Benchmark for C5H5N9O6 (P-1)

Volume
- calculated, r²SCAN+rVV10: 10.16 Å³/atom
- experiment: 10.58 Å³/atom (107 K, diffraction)